Computed values

PET-OMAD-S (machine-learned potential) gives the (10-10) surface of CaAgBi (P63mc) (12.5 Å film) a surface energy of 0.84 J/m2.
DFT-PBEsol gives a neutral Cd interstitial in La3CdAlS7 (P63) (24-atom cell, from the pure elements) a defect formation energy of 2.73 eV.
mBEEF predicts that the Cl_Te defect in Sc3Sb2Te (P63/mmc, No. 194) (1-in-6 replacement) has a density of states within about 0.4 eV of the Fermi level of 0.450 states/eV per atom.
DFT (LDA) predicts that ZnAlGaSe4 (Imma) has a hole mass (harmonic mean over directions) of 0.517 m_e.
r2SCAN+rVV10 predicts that CsRb3Sc4S8 (R3m, No. 160) has a volume of 24.5 Å³/atom.
r2SCAN+rVV10 predicts that the (100) facet of BaCoSi (P4/nmm, No. 129) (5.8 Å thick film) has a density of states within about 0.2 eV of the Fermi level of 0.616 states/eV per atom and a largest spin moment on one atom of 0.000 μB.
DFT-r2SCAN gives the neutral C_N defect in a sheet of CuC4N2H4Cl2 (26-site supercell) an electron affinity of 4.89 eV.
DFT-HSE06 predicts that the Zr_Pt defect in PtTe (R-3m, No. 166) (1-in-14 replacement) has a density of states within about 0.4 eV of the Fermi level of 0.385 states/eV per atom.
DFT-HSE06 predicts that the (110) facet of Ca3Mg4Sc (P4/mmm, No. 123) (10.7 Å thick film) has a calculated band gap of 0.00 eV.
DFT-PBEsol gives the (101) facet of Ca5Mg4Y (P4/mmm, No. 123) (7.6 Å thick film) a density of states within about 0.2 eV of the Fermi level of 1.311 states/eV per atom.
PET-OMat-S (machine-learned potential) gives the (010) facet of Mg2Cu (Fddd, No. 70) (4.5 Å thick film) a surface energy of 0.92 J/m2.
DFT-PBEsol gives the (001) facet of Sc2NiAl4Si2 (I4/mmm, No. 139) (9.3 Å thick film) a surface energy of 1.31 J/m2.
rVV10 gives the N_O defect (site 4 of 6) in VO3 (C2/m, No. 12) (1-in-24 replacement) a largest spin moment on one atom of 0.575 μB.
DFT (LDA) predicts that Pb2CdSnTe4 (P4mm, No. 99) (remark: doubtful: it includes the strain energy of another functional's geometry) has an energy of formation of -0.27 eV/atom.
DFT-r2SCAN predicts that the neutral V_P defect in YCo2P2 (P-3m1, No. 164) (30-atom cell, chemical potentials of the pure elements) has a defect formation energy of 4.52 eV.
DFT-PBEsol gives Cs2PdS2 (Cmc21, No. 36) a calculated band gap of 1.03 eV.
rev-vdW-DF2 gives the (010) surface of RbSnCl3 (Amm2) (7.6 Å film) (remark: doubtful: the cells may differ in a second way, such as a distortion that only some of them made, so their differences needn't come from the stated change) an electron affinity of 2.94 eV.
DFT-HSE06 predicts that the (100) facet of LiMgCl2Br (P21/m, No. 11) (12.5 Å thick film) has a mean distance to the nearest neighbour of 2.492 Å, a distance between the film's outermost nuclei of 12.26 Å and a shortest distance between two atoms of 2.396 Å.
WC predicts that the (111) facet of niobium (Fd-3m, No. 227) (11.0 Å thick film) has a density of states within about 0.2 eV of the Fermi level of 0.882 states/eV per atom.
AM05 gives the Si_Sb defect in Al5NAs3Sb (P1, No. 1) (1-in-4 replacement) (remark: doubtful: it includes the strain energy of another functional's geometry) a substitution energy of 0.52 eV.
PBEsol+SOC predicts that the (100) facet of GdIr2Si2 (I4/mmm, No. 139) (4.0 Å thick film) (remark: not the ground state) has a work function of 4.50 eV.
DFT-r2SCAN predicts that MgIn2 (P-62m, No. 189) has a lattice constant a of 5.713 Å, a lattice constant c of 5.173 Å, a density of 5.768 g/cm³, a mean distance to the nearest neighbour of 3.203 Å and a shortest distance between two atoms of 3.193 Å.
PET-OMat-S (machine-learned potential) predicts that SrSi2-type barium disilicide has a volume of 25.9 Å³/atom. In experiments on BaSi2 (P-3m1), the volume is 25.20 Å³/atom (diffraction).
MGGAC gives the (110) facet of L21 HfPd2Al (6.7 Å thick film) a work function of 4.08 eV.
AM05 predicts that Fe13Ge3 (Pm-3m, No. 221) has a density of states within about 0.4 eV of the Fermi level of 0.916 states/eV per atom, a spin polarisation near the Fermi level of -26.10 % and a largest spin moment on one atom of 2.528 μB.
r2SCAN+SOC gives Ti3Ta2NbRu6 (I4mm) a density of states within about 0.4 eV of the Fermi level of 1.026 states/eV per atom.
HISS gives the (11-20) facet of CoOsF6 (R-3, No. 148) (5.2 Å thick film) a calculated band gap of 3.69 eV.
DFT-r2SCAN gives W5Mo (C2/m, No. 12) a lattice constant a of 10.02 Å, a lattice constant b of 3.172 Å, a lattice constant c of 6.344 Å, a density of 17.64 g/cm³, a mean distance to the nearest neighbour of 2.744 Å and a β of the conventional cell of 108.5 °.
r2SCAN-L predicts that the neutral V_Zr defect (site 1 of 2) in Zr2GaN (R3m, No. 160) (28-site supercell) has a density of states within about 0.4 eV of the Fermi level of 0.402 states/eV per atom.
PBEsol+DMFT gives the neutral V_S defect (site 1 of 8) in Ti2SnPtS8 (P3m1, No. 156) (36-site supercell) a largest lasting moment of a d shell in the paramagnet of 0.334 μB and a largest instantaneous moment of a d shell of 1.466 μB.
DFT-r2SCAN predicts that ordered ZrIn0.5Al0.5 (P4/mmm, No. 123) has a volume of 20.6 Å³/atom.
DFT (LDA) gives Cd substituting for Ga in AuCu2GaTe4 (I-42m) (1 in 4) (remark: doubtful: it includes the strain energy of another functional's geometry) a substitution energy of 0.99 eV.